DFT results

When undoped Sr2TiO4 (K2MgF4-type layered perovskite, I4/mmm) is measured, the band gap is 3.46 eV (powder, diffuse reflectance spectroscopy). According to r2SCANh, copper at the titanium position (CuTi) in layered perovskite Sr2TiO4 (1 out of 5) has a calculated largest energy gap near the Fermi level of 1.675 eV, a calculated occupied-unoccupied gap of 0.726 eV, a total spin magnetic moment of the cell of 1 μB and a max. atomic spin moment m_s of 0.359 μB.
According to r2SCAN+SOC, a neutral copper vacancy (VCu) (next to 4 Al, 4 Cu and 4 Nb) in TaNbCu3Al3 (space group P4mm, tetragonal) (simulation box of 32 atoms) has a density of electronic states g(E) within roughly 0.4 eV on either side of the Fermi level of 0.508 states/eV per atom.
At the GGA-PBEsol level, Ca5MnP4 (space group Cm, monoclinic) (remark: not the ground state) shows a bulk modulus of 50 GPa.
At the HSE level, nitrogen at the carbon position (NC) in SrCF (space group C2/m, monoclinic) (1 out of 8) shows a calculated largest energy gap near the Fermi level of 4.236 eV and a calculated occupied-unoccupied gap of 0.000 eV.
At the DFT-LDA level, a (1 1 0)-oriented Nb3Cr surface (space group Fm-3m, cubic) (slab thickness = 6.7 Å) (remark: doubtful) shows a density of electronic states g(E) within roughly 0.2 eV on either side of the Fermi level of 1.372 states/eV per atom.
At the HSEsol level, Ru2Ir3Zn (space group P4/mmm, tetragonal) shows a density of electronic states g(E) within roughly 0.2 eV on either side of the Fermi level of 0.515 states/eV per atom.
According to HSE, the (010) surface of Sr3As2 (space group Immm) (6.0 Å film) has a calculated smallest valence-to-conduction band gap at the same k-point of 0.956 eV.
At the DFT-LDA level, a neutral lithium interstitial defect (Li_i) in Sn2Ge3 (space group C2/m, monoclinic) (simulation box of 30 atoms) shows a density of electronic states g(E) within roughly 0.4 eV on either side of the Fermi level of 0.222 states/eV per atom.